In1 P1 S4 [I-4] by PBEsol → length of lattice vector a 5.649 angstrom, c-axis length 8.962 angstrom, crystal density 3.182 g/cc, average nearest-neighbor distance ⟨d_NN⟩ 2.124 angstrom; vs expt.: a = 5.623, c = 9.058 Å (diffraction), density = 3.16 g/cm³ (tetragonal)